Simulation summary

Crystal & Space group & System & Functional & Remark & Result & experiment \\
\hline
Ti$_2$Nb$_4$Ni$_5$Ru & I4mm & - & PET-OMat-S (machine-learned potential) & - & Debye temperature from elastic wave velocities 323.7 K & - \\
Sc3Ru2Ni & P4/mmm & - & hybrid DFT (HSE06) & - & N(E) within ~0.4 eV of E$_F$ 0.372 states/eV per atom & - \\
Gd$_3$GaO & Pm-3m & -3.6% strain applied along the [001] axis & DFT-PBEsol & not the ground state & calculated band gap 0.00 eV & - \\
KN$_3$ & R-3m & - & DFT (r2SCAN) & - & volume 20.3 Å³/atom & KN3 (I4/mcm): volume = 16.62 Å³/atom (diffraction) \\
GePb$_{10}$C & P3m1 & - & DFT (r2SCAN) & without LO-TO splitting & ω$_{max}$(Γ) 457 cm⁻¹ & - \\
Nb$_5$Pd & Cmmm & (010) biaxial strain, ε = +2% & DFT (r2SCAN) & - & d$_{max}$ from Nb to its first coordination shell 3.387 Å; lattice strain Δd/d$_0$ of the (010) planes -1.979 % & - \\
CdInGaSe$_2$Te$_2$ & C2 & at 2 gigapascals & SOGGA11 & - & calculated E$_g$ (direct) 1.567 eV & - \\
BaEuRu$_2$Ir$_2$Ge$_4$ & C222 & - & hybrid DFT (HSE06) & - & calculated band gap 0.00 eV & - \\